## P4Te3 [R-3m, no. 166]
WC results
mean density of states in a window of roughly ±0.2 eV centred on EF: 0.187 states/eV per atom

## Sr2Pd4As3 [I-4m2], at 4 GPa
r2SCAN results
volume per atom: 20.1 Å³/atom

## trirutile magnesium tantalate, uniaxial strain ∥ [110]: -3%
r2SCAN results
computed direct gap Eg,dir: 3.577 eV
lab value: MgTa2O6 (P42/mnm): optical gap 4.28 eV (at an unstated temperature, from the absorption edge in transmission, on a single crystal)

## Li2MgCdF6 [P4/mmm, no. 123]
r²SCAN+D3(BJ) results
calculated density: 3.098 g/cm3
average nearest-neighbor distance ⟨dNN⟩: 2.131 Å
lattice parameter a: 4.147 Å
c lattice constant: 8.249 Å
mean distance d_avg of the 4 nearest atoms from the Cd site: 2.073 Å

## Al6As5Sb [Pm]
MACE-MPA-0+D3(BJ) (machine-learned potential) results
ΔEf: -0.36 eV atom⁻¹

## Ba6AlBiSb [P-6, no. 174]
r2SCAN results
ΔEf: -0.73 eV atom⁻¹

## TaMo2Se6 [Cm, no. 8], biaxially strained by -0.8% in the (001) plane
OFR2 results
mean density of states in a window of roughly ±0.2 eV centred on EF: 0.403 states/eV per atom

## VRh [Pmma, no. 51], at the lattice parameters of TaRh
r²SCAN+SOC results
mean density of states in a window of roughly ±0.4 eV centred on EF: 1.308 states/eV per atom

## tungsten mononitride (WN) [P6_3mc, no. 186], biaxially strained by -0.8% in the (0001) plane
PBEsol results
volume per atom: 9.9 Å³/atom
lab value: unstrained WN (P-6m2): volume 10.23 Å³/atom (diffraction)

## Hf4Se [Pm-3m]
PBEsol results
bulk modulus: 124 GPa

## GeSc2S2Te2 [Imm2, no. 44], uniaxial strain ∥ [010]: +0.75%
r2SCAN results
volume per atom: 25.3 Å³/atom

## NaCl-type sodium hydride
PBEsol+D3(BJ) results
bulk modulus: 28 GPa
lab value: bulk modulus 19 GPa (NaCl)

## NbMnRhAl [F-43m, no. 216]
PBEsol results
Poisson's ratio (Voigt–Reuss–Hill average): 0.296
longitudinal acoustic velocity (polycrystalline average): 6.629 km/s
transverse sound velocity vt of the polycrystalline aggregate: 3.570 km/s
Debye temperature from elastic wave velocities: 495.6 K

## Mo2WGe2 [P4/mbm, no. 127]
PET-OMat-S (machine-learned potential) results
volume per atom: 15.5 Å³/atom

## ordered Hg0.5Zn0.5Se [P1, no. 1], Cm configuration, 58% heteroatomic pairs
vdW-DF-cx results
computed band gap: 0.15 eV

## Sc2CoNiZn2 [Pmna, no. 53]
r2SCAN results
volume per atom: 14.8 Å³/atom

## Ag5Cu4 [I4/mmm]
PET-OMat-S (machine-learned potential) results
remark: without LO-TO splitting
highest-frequency Γ mode without LO–TO splitting: 222 cm^-1

## C6H6Se4 [P2_1, no. 4], at 2 GPa
MS0 results
computed direct gap Eg,dir: 1.099 eV

## Li2ZnNiF7 [Ima2]
PBE+U results
net magnetic moment μ: 0.00 μ_B/atom

## MnNi6Zn [P-6m2, no. 187], uniaxial strain ∥ [1-100]: -2.4%
r2SCAN results
volume per atom: 11.1 Å³/atom

## Zn2Si2P3Sb [C2, no. 5], at the lattice parameters of Zn2Si2As3Sb
PBEsol results
reciprocal of the direction-averaged inverse hole effective mass: 0.177 m_0
VRH shear modulus G: 42.48 GPa
polycrystalline Young's modulus (Hill): 99.04 GPa
Poisson's ratio (Voigt–Reuss–Hill average): 0.166
longitudinal acoustic velocity (polycrystalline average): 5.377 km/s

## HfTi3C2N2 [Pmmm], +1% biaxial strain in the (001) plane, other dimensions held
r2SCAN results
mean density of states in a window of roughly ±0.2 eV centred on EF: 0.289 states/eV per atom
E_strained − E_unstrained: 4.199 meV per atom
average in-plane normal stress (+ tensile, − compressive): 6.554 GPa

## Y5InN6 [P2/m, no. 10]
r2SCAN results
electron band mass: 0.29 m_0

## MoTiCSi [R3m], at 3 GPa
BLYP results
mean density of states in a window of roughly ±0.2 eV centred on EF: 0.792 states/eV per atom
Fermi-surface average of vF: 3.318 10⁵ m/s